{"formula": "B12 Gd1", "sg": "Fm-3m, no. 225", "case": "[110] axis strained uniaxially by -1%", "xc": "DFT (PBEsol)", "density [g/cm³]": 4.599, "average nearest-neighbor distance [Å]": 1.794, "shortest B–neighbor distance in the first coordination shell [Å]": 1.703, "longest B–neighbour distance in the first coordination sphere [Å]": 1.782, "average strain perpendicular to the loading direction [%]": 0.139, "experiment": "unstrained B12 Gd1 (cubic, Fm-3m): density = 4.475 g/cm³"}
{"formula": "F6 K1 Na2 Sc1", "sg": "Fm-3m, no. 225", "xc": "DFT (PBEsol)", "density [g/cm³]": 2.324, "average nearest-neighbor distance [Å]": 2.272, "unit-cell edge length a [Å]": 8.868, "average nearest-neighbor distance at the 6-coordinate K site [Å]": 2.435}
{"formula": "Ga1 N4 Y3", "sg": "R-3m, no. 166", "xc": "r2SCAN meta-GGA", "density [g/cm³]": 6.117, "average nearest-neighbor distance [Å]": 2.353, "unit-cell edge length a [Å]": 3.383, "length of lattice vector c [Å]": 32.24, "average nearest-neighbor distance at the 6-coordinate Ga site [Å]": 2.267}
{"formula": "Hf1 S1 Se1", "sg": "P-3m1, no. 164", "xc": "PBE+D3(BJ)", "density [g/cm³]": 7.016, "average nearest-neighbor distance [Å]": 2.601, "unit-cell edge length a [Å]": 3.654, "length of lattice vector c [Å]": 11.85, "average nearest-neighbor distance at the 6-coordinate Hf site [Å]": 2.601, "experiment": "a = 3.682 Å (CdI2 type)"}
{"formula": "K2 Li1 Sb1", "sg": "Cmcm, no. 63", "xc": "DFT (PBE)", "density [g/cm³]": 2.379, "average nearest-neighbor distance [Å]": 3.141, "unit-cell edge length a [Å]": 10.60, "b-axis lattice constant [Å]": 8.651, "length of lattice vector c [Å]": 6.297, "average nearest-neighbor distance at the 2-coordinate Li site [Å]": 2.692}
{"formula": "C2 Hf1 W1", "sg": "Pmm2, no. 25", "xc": "r2SCAN meta-GGA", "density [g/cm³]": 13.78, "average nearest-neighbor distance [Å]": 2.220, "unit-cell edge length a [Å]": 2.859, "b-axis lattice constant [Å]": 3.058, "length of lattice vector c [Å]": 5.327, "average nearest-neighbor distance at the 6-coordinate Hf site [Å]": 2.338}
{"formula": "Bi1 Cl6 K3", "sg": "Fm-3m, no. 225", "xc": "r2SCAN meta-GGA", "density [g/cm³]": 2.527, "average nearest-neighbor distance [Å]": 2.970, "unit-cell edge length a [Å]": 11.23, "K-site bond distance averaged over the first neighbor shell [Å]": 3.763}
{"formula": "Ge1 O4 Ti1", "sg": "R-3m, no. 166", "xc": "r2SCAN meta-GGA", "density [g/cm³]": 2.257, "average nearest-neighbor distance [Å]": 1.748, "unit-cell edge length a [Å]": 5.782, "length of lattice vector c [Å]": 28.14, "average nearest-neighbor distance at the 4-coordinate Ti site [Å]": 1.802}
{"formula": "Hf1 Na1 O6 Sc1 Ti1", "sg": "F-43m, no. 216", "xc": "r2SCAN meta-GGA", "density [g/cm³]": 5.365, "average nearest-neighbor distance [Å]": 2.095, "unit-cell edge length a [Å]": 7.847, "average nearest-neighbor distance at the 12-coordinate Sc site [Å]": 2.775}
{"formula": "Pb2 S1 Se1", "sg": "P4/nmm, no. 129", "xc": "rev-vdW-DF2", "density [g/cm³]": 7.808, "average nearest-neighbor distance [Å]": 2.989, "unit-cell edge length a [Å]": 4.287, "length of lattice vector c [Å]": 12.16, "average nearest-neighbor distance at the 3-coordinate Pb site [Å]": 3.014}
{"formula": "Ge1 K2 Mg1 O4", "sg": "F-43m, no. 216", "xc": "DFT (PBE)", "density [g/cm³]": 2.651, "average nearest-neighbor distance [Å]": 2.207, "unit-cell edge length a [Å]": 8.430, "average nearest-neighbor distance at the 4-coordinate Ge site [Å]": 1.753}
{"formula": "Y3Sc2AlN6", "sg": "P3m1", "case": "P3m1 order with 21% unlike pairs", "xc": "DFT (PBE)", "density [g/cm³]": 5.131, "average nearest-neighbor distance [Å]": 2.309, "unit-cell edge length a [Å]": 3.301, "length of lattice vector c [Å]": 32.08}
{"formula": "Ir1 Ni3 Si8", "sg": "Cmmm, no. 65", "xc": "DFT (PBE)", "density [g/cm³]": 5.867, "average nearest-neighbor distance [Å]": 2.369, "unit-cell edge length a [Å]": 7.828, "b-axis lattice constant [Å]": 10.95, "length of lattice vector c [Å]": 3.915, "average nearest-neighbor distance at the 8-coordinate Ir site [Å]": 2.439}
{"formula": "Hf3ZrCP3", "sg": "Amm2", "xc": "DFT (PBE)", "density [g/cm³]": 9.040, "average nearest-neighbor distance [Å]": 2.462, "unit-cell edge length a [Å]": 3.573, "b-axis lattice constant [Å]": 7.330, "length of lattice vector c [Å]": 10.26, "average nearest-neighbor distance at the 6-coordinate P site [Å]": 2.625}
{"formula": "Ge4 N8 Si1 Zr1", "sg": "R3m, no. 160", "xc": "DFT (PBEsol)", "density [g/cm³]": 5.993, "average nearest-neighbor distance [Å]": 1.932, "unit-cell edge length a [Å]": 5.908, "length of lattice vector c [Å]": 14.35, "average nearest-neighbor distance at the 4-coordinate Zr site [Å]": 2.016}
{"formula": "N1 Ti1", "case": "[001] axis strained uniaxially by -2%", "xc": "DFT (PBE)", "density [g/cm³]": 5.429, "average nearest-neighbor distance [Å]": 2.081, "shortest N–neighbor distance in the first coordination shell [Å]": 2.081, "longest N–neighbour distance in the first coordination sphere [Å]": 2.132, "average strain perpendicular to the loading direction [%]": 0.401, "experiment": "unstrained N1 Ti1 (face-centred cubic, Fm-3m): density = 5.4 g/cm³ (298 K)"}
{"formula": "rocksalt CdSe", "xc": "DFT (PBE)", "density [g/cm³]": 6.711, "average nearest-neighbor distance [Å]": 2.871, "unit-cell edge length a [Å]": 5.743, "average nearest-neighbor distance at the 6-coordinate Cd site [Å]": 2.871, "experiment": "CdSe (cadmoselite, wurtzite type, P63mc): density = 5.66 g/cm³ (X-ray density)"}
{"formula": "3R-MoTe2", "sg": "R3m, no. 160", "xc": "rev-vdW-DF2", "density [g/cm³]": 7.551, "average nearest-neighbor distance [Å]": 2.739, "unit-cell edge length a [Å]": 3.556, "length of lattice vector c [Å]": 21.16, "average nearest-neighbor distance at the 3-coordinate Te site [Å]": 2.739, "experiment": "MoTe2 (P63/mmc): density = 7.7 g/cm³"}
{"formula": "NiCu3", "sg": "Pmmm", "xc": "DFT (PBE)", "density [g/cm³]": 8.936, "average nearest-neighbor distance [Å]": 2.523, "unit-cell edge length a [Å]": 2.551, "b-axis lattice constant [Å]": 3.561, "length of lattice vector c [Å]": 5.100, "average nearest-neighbor distance at the 12-coordinate Ni site [Å]": 2.533}
{"formula": "C1 W1", "sg": "P63mc, no. 186", "xc": "DFT (PBEsol)", "density [g/cm³]": 13.03, "average nearest-neighbor distance [Å]": 1.994, "unit-cell edge length a [Å]": 3.116, "length of lattice vector c [Å]": 11.88, "average nearest-neighbor distance at the 4-coordinate W site [Å]": 2.033, "experiment": "C1 W1 (hexagonal, P-6m2): density = 15.77 g/cm³ (X-ray density)"}
{"formula": "S1 Se1 Ti1", "sg": "P-6m2, no. 187", "xc": "PBE+D3(BJ)", "density [g/cm³]": 4.484, "average nearest-neighbor distance [Å]": 2.495, "unit-cell edge length a [Å]": 3.377, "length of lattice vector c [Å]": 11.92, "average nearest-neighbor distance at the 6-coordinate Ti site [Å]": 2.495}
{"formula": "Al3 Cu3 Ru2", "sg": "P-6m2, no. 187", "xc": "DFT (PBE)", "density [g/cm³]": 6.698, "average nearest-neighbor distance [Å]": 2.466, "unit-cell edge length a [Å]": 4.188, "length of lattice vector c [Å]": 7.732, "average nearest-neighbor distance at the 11-coordinate Ru site [Å]": 2.624}
{"formula": "As1 Bi3 Nb2 Ta2", "sg": "C2, no. 5", "xc": "DFT-LDA", "density [g/cm³]": 12.52, "average nearest-neighbor distance [Å]": 2.710, "unit-cell edge length a [Å]": 5.218, "b-axis lattice constant [Å]": 12.21, "length of lattice vector c [Å]": 5.206, "interaxial angle β in the conventional cell [degrees]": 90.02}
{"formula": "C4 V3 W1", "sg": "Pm-3m, no. 221", "xc": "DFT (PBEsol)", "density [g/cm³]": 8.699, "average nearest-neighbor distance [Å]": 2.094, "unit-cell edge length a [Å]": 4.188, "average nearest-neighbor distance at the 6-coordinate V site [Å]": 2.094}
{"formula": "alpha-PbF2", "sg": "Pnma, no. 62", "xc": "rev-vdW-DF2", "density [g/cm³]": 8.476, "average nearest-neighbor distance [Å]": 2.465, "unit-cell edge length a [Å]": 6.441, "b-axis lattice constant [Å]": 3.888, "length of lattice vector c [Å]": 7.673, "average nearest-neighbor distance at the 2-coordinate Pb site [Å]": 2.466, "experiment": "density = 8240 kg/m³ (orthorhombic, 298 K), a = 6.427, b = 3.891, c = 7.636 Å (diffraction, on the paper's own axes)"}
{"formula": "As3 Ga3 P1 Sb1", "sg": "Pm, no. 6", "xc": "DFT (PBEsol)", "density [g/cm³]": 5.357, "average nearest-neighbor distance [Å]": 2.440, "unit-cell edge length a [Å]": 6.743, "b-axis lattice constant [Å]": 3.977, "length of lattice vector c [Å]": 6.799, "interaxial angle β in the conventional cell [degrees]": 94.18}
{"formula": "Pt4As7Sb", "sg": "R3", "xc": "DFT (PBEsol)", "density [g/cm³]": 10.70, "average nearest-neighbor distance [Å]": 2.471, "unit-cell edge length a [Å]": 8.607, "length of lattice vector c [Å]": 10.35, "average nearest-neighbor distance at the 4-coordinate As site [Å]": 2.501}
{"formula": "MoSnTe4", "sg": "P3m1", "xc": "r²SCAN+rVV10", "density [g/cm³]": 6.873, "average nearest-neighbor distance [Å]": 2.838, "unit-cell edge length a [Å]": 3.851, "length of lattice vector c [Å]": 13.64, "average nearest-neighbor distance at the 6-coordinate Mo site [Å]": 2.782}
{"formula": "CsCl-type BeCo", "xc": "DFT (PBE)", "density [g/cm³]": 6.482, "average nearest-neighbor distance [Å]": 2.244, "unit-cell edge length a [Å]": 2.592, "average nearest-neighbor distance at the 8-coordinate Be site [Å]": 2.244, "experiment": "density = 6.307 g/cm³ (X-ray density), a = 2.606 Å (CsCl type)"}
{"formula": "L12 FeNi3", "sg": "Pm-3m", "case": "-2% biaxial strain in the (001) plane", "xc": "DFT (PBEsol)", "density [g/cm³]": 9.255, "average nearest-neighbor distance [Å]": 2.416, "shortest Ni–neighbor distance in the first coordination shell [Å]": 2.416, "longest Ni–neighbour distance in the first coordination sphere [Å]": 2.469, "strain along the (001) plane normal [%]": 2.223}
{"formula": "Al1 Ga4 P5", "sg": "I-4, no. 82", "xc": "DFT (PBE)", "density [g/cm³]": 3.669, "average nearest-neighbor distance [Å]": 2.381, "unit-cell edge length a [Å]": 8.704, "length of lattice vector c [Å]": 5.505, "average nearest-neighbor distance at the 4-coordinate P site [Å]": 2.384}
{"formula": "LiInO2", "sg": "P4/mmm", "xc": "DFT (PBE)", "density [g/cm³]": 6.009, "average nearest-neighbor distance [Å]": 2.027, "unit-cell edge length a [Å]": 3.804, "length of lattice vector c [Å]": 2.937, "average nearest-neighbor distance at the 4-coordinate Li site [Å]": 1.902}